Simulation summary

Calculations on KNaBeGeI6 (R3) with DFT (PBEsol) yield a mean atomic volume of 39.0 Å3/atom.
Calculations on Sc3InGaN5 (Imm2) (-1.5% biaxial strain in the (001) plane) with r2SCAN meta-GGA yield a mean atomic volume of 11.1 Å3/atom.
Calculations on MnP-type MoAs with CHGNet 0.3.0 (machine-learned potential) yield a mean atomic volume of 16.6 Å3/atom.
With r2SCAN meta-GGA, we obtain for Pd4In3Sn3 (P2/c) a mean atomic volume of 20.6 Å3/atom.
With HSE06+D3, we obtain for C17H15NO4 (P1) (at 4.5 GPa) a mean atomic volume of 7.9 Å3/atom. In experiments on C17H15NO4 (P1) at ambient pressure, the volume is 10.02 Å³/atom (293 K, diffraction).
With PET-MAD-S 1.6 (machine-learned potential), we obtain for D022 NbPd3 (I4/mmm) (at 4 GPa) a mean atomic volume of 15.0 Å3/atom. In the lab, NbPd3 (I4/mmm) at ambient pressure shows a volume of 15.01 Å³/atom (diffraction).
Calculations on CdHgSe2 (P4/mmm) (at 0.5 GPa) with r2SCAN meta-GGA yield a mean atomic volume of 23.3 Å3/atom.
Calculations on WPtGe (Pnma) with r2SCAN meta-GGA (remark: doubtful: the cell's symmetry or starting geometry may have kept it from a lower structure) yield a mean atomic volume of 15.2 Å3/atom.
With r²SCAN+rVV10, we obtain for AsSb (P21/m) a mean atomic volume of 29.8 Å3/atom. As measured, AsSb (R-3m) has a volume of 25.35 Å³/atom (diffraction).
Calculations on WSnSe4 (Cm) with r²SCAN+rVV10 yield a mean atomic volume of 23.9 Å3/atom.
Calculations on Ba2AlTaO6 (Fm-3m) with r2SCAN meta-GGA yield a mean atomic volume of 12.7 Å3/atom.
Calculations on ZnCuAg3 (Cm) with PET-MAD-S 1.6 (machine-learned potential) yield a mean atomic volume of 15.5 Å3/atom.
With HISS, we obtain for CaYCo2Ga (Imm2) (remark: doubtful: it relaxed to a cell whose proportions differ from the given one's by over 8%) a mean atomic volume of 18.2 Å3/atom.
With DFT (PBEsol), we obtain for BaLaFeRuO6 (P-421m) a mean atomic volume of 12.0 Å3/atom.
With DFT (PBEsol), we obtain for GaAlSe2 (I4/mcm) (+1% biaxial strain in the (001) plane) a mean atomic volume of 22.7 Å3/atom.
With vdW-DF3-opt1, we obtain for Ti2VAu (P4/mmm) a mean atomic volume of 15.5 Å3/atom.